{"compound": "Gd2C", "space_group": "R-3m", "method": "DFT (PBEsol)", "cell volume per atom [Å³ per atom]": 22.7}
{"compound": "PbO2", "space_group": "I41/amd", "method": "MACE-MPA-0 (machine-learned potential)", "cell volume per atom [Å³ per atom]": 16.6, "measured": "PbO2 (P42/mnm): volume = 13.87 Å³/atom (diffraction)"}
{"compound": "Sr2InBi5", "space_group": "Cmmm", "method": "DFT (PBEsol)", "cell volume per atom [Å³ per atom]": 30.4}
{"compound": "NiAs-type vanadium monosulfide", "space_group": "#194", "system": "pressurized to 7.5 GPa", "method": "SevenNet-l3i5 (machine-learned potential)", "cell volume per atom [Å³ per atom]": 12.8, "measured": "VS (P63/mmc) at ambient pressure: volume = 14.21 Å³/atom (diffraction)"}
{"compound": "InGa7Se7S", "space_group": "P3m1", "system": "at 4.5 GPa", "method": "PET-OMat-S+D3(BJ) (machine-learned potential)", "cell volume per atom [Å³ per atom]": 22.3}
{"compound": "PtCo3Ni", "space_group": "R3m", "system": "-1.5% uniaxial strain along [010]", "method": "HSE06 hybrid DFT", "remark": "doubtful: the cell isn't fully relaxed", "cell volume per atom [Å³ per atom]": 13.0}
{"compound": "yttrium zirconium selenide (Y2Zr2Se7)", "space_group": "#12", "method": "MACE-MPA-0 (machine-learned potential)", "cell volume per atom [Å³ per atom]": 33.2}
{"compound": "dhcp Pd", "space_group": "P63/mmc", "method": "DFT (PBEsol)", "cell volume per atom [Å³ per atom]": 14.6, "measured": "Pd (Fm-3m): volume = 14.71 Å³/atom (diffraction)"}
{"compound": "ordered Ga0.625Al0.375As", "space_group": "#8", "system": "pressurized to 2 GPa", "method": "DFT (PBEsol)", "cell volume per atom [Å³ per atom]": 22.4}
{"compound": "cesium scandium sulfide (CsScS2)", "space_group": "#166", "method": "r2SCAN meta-GGA", "cell volume per atom [Å³ per atom]": 26.0}
{"compound": "Au4AgSn", "space_group": "Cmmm", "method": "SG4", "cell volume per atom [Å³ per atom]": 17.9}
{"compound": "Ga7NP3As3", "space_group": "#160", "system": "pressurized to 1.5 GPa", "method": "r2SCAN meta-GGA", "cell volume per atom [Å³ per atom]": 19.7}